Simulation summary

compound & space group & case & experiment & method & remark & volume [Å³ per atom] \\
\hline
silver neptunium iodide (Ag$_2$NpI$_6$) & R3 & - & - & r2SCAN+rVV10 & - & 36.0 \\
Nb$_{1.25}$Ta$_{3.75}$Si$_3$ & I4/mcm & random solid solution & - & r2SCAN & - & 15.9 \\
BaRh & P63/mmc & - & - & r2SCAN+rVV10 & - & 35.2 \\
CuBSe$_{1.5}$S$_{0.5}$ & I$\bar{4}$2d & random solid solution & - & r2SCAN & - & 16.1 \\
La$_{0.5}$Y$_{1.5}$O$_3$ & Ia$\bar{3}$ & random solid solution & - & r2SCAN & - & 15.8 \\
CaRh$_{0.75}$Ru$_{0.25}$O$_3$ & Pnma & random solid solution & - & r2SCAN & - & 11.3 \\
TaBSe & R$\bar{3}$m & - & - & r2SCAN+rVV10 & - & 15.0 \\
LiTa$_{0.625}$Nb$_{0.375}$O$_3$ & R3c & random solid solution & - & r2SCAN & - & 10.5 \\
SrZnSb$_{0.5}$As$_{0.5}$F & P4/nmm & random solid solution & - & r2SCAN & - & 20.5 \\
BaSiO$_3$ & P2$_1$2$_1$2$_1$ & - & - & r2SCAN & - & 16.1 \\
Ca$_2$SeBr$_2$ & P$\bar{3}$m1 & - & - & r2SCAN+rVV10 & - & 29.5 \\
LiInP$_2$Se$_6$ & C2 & - & - & r2SCAN+rVV10 & - & 24.3 \\
zirconium oxide (ZrO$_2$) & Pca2$_1$ & - & volume = 11.28 Å³/atom (diffraction) & r2SCAN & - & 11.4 \\
breyite (CaSiO$_3$) & P$\bar{1}$ & - & volume = 13.23 Å³/atom (diffraction) & r2SCAN & - & 12.5 \\
BaSrSiO$_4$ & Pnma & random solid solution & - & r2SCAN & The cell didn't keep the structure that is given, since the atoms of one kind of site moved 0.28 Å together, so its values are those of a distorted form & 15.1 \\
Mg8Ga & I4/mmm & - & - & r2SCAN & - & 21.6 \\
ordered Zr$_{0.25}$Ti$_{0.75}$Te$_2$ & R$\bar{3}$m & - & - & r2SCAN+rVV10 & - & 29.2 \\
Co0.5Rh1.5MnGe & Fm-3m & random alloy & - & r2SCAN & - & 13.3 \\
cubic GeTe & Fm-3m & - & volume = 26.81 Å³/atom (diffraction) & r2SCAN+rVV10 & - & 26.3 \\
ramanite-(Rb) (RbB$_5$O$_6$(OH)$_4$·2H$_2$O) & - & - & - & r2SCAN+rVV10 & - & 10.7 \\
Ag$_{0.746}$Ir$_{0.254}$ & Fm$\bar{3}$m & random solid solution & - & r2SCAN & - & 16.4 \\
CaCu5-type LaCo5 & P6/mmm & - & volume = 14.96 Å³/atom (diffraction) & r2SCAN & - & 14.7 \\
Ru$_{0.5}$V$_{1.5}$O$_5$ & Pmmn & random solid solution & - & r2SCAN+rVV10 & - & 12.4 \\
Ru$_{0.067}$B$_{0.933}$As & F$\bar{4}$3m & random solid solution & - & r2SCAN & - & 14.1 \\
BaTi$_2$As$_2$O & P4/mmm & - & - & r2SCAN & - & 20.1 \\
Sr$_3$Fe$_3$Nb$_{0.4}$Sb$_{0.6}$Si$_2$O$_{14}$ & P321 & random solid solution & - & r2SCAN+U & - & 13.4 \\
O$_{0.027}$Te$_{0.973}$ & P3$_1$21 & random solid solution & - & r2SCAN+rVV10 & - & 33.7 \\
Ca0.492Mg0.508O & Fm-3m & random alloy & - & r2SCAN & - & 11.6 \\
CrCl$_2$F & Immm & - & - & r2SCAN+U+rVV10 & - & 18.8 \\
RhAl0.75Mn0.25 & Pm-3m & random alloy & - & r2SCAN & - & 13.4 \\
Y$_2$GeO$_5$ & C2/c & - & volume = 14.09 Å³/atom (300 K, diffraction) & r2SCAN & - & 14.1 \\
praseodymium nickel phosphide (PrNi$_2$P$_2$) & I4/mmm & - & - & r2SCAN & - & 15.0 \\